Computed values

According to SevenNet-0 (machine-learned potential), GaGeO3 in P-31m has an E_form of -1.63 eV/atom.
According to DFT-PBEsol, wolframite-type MgMoO4 in P2/c (at 2 GPa) has a lowest Γ-point phonon frequency excluding acoustic modes (imaginary reported as negative) of 115.2 cm-1, a mean electronic dielectric constant ε_∞ of 4.895 and a long-wavelength index of refraction (isotropic average) of 2.212. When MgMoO4 (C2/m) at ambient pressure is measured, the refractive index is 1.84 (powder, at 589 nm, greatest principal value, grain immersion in white light).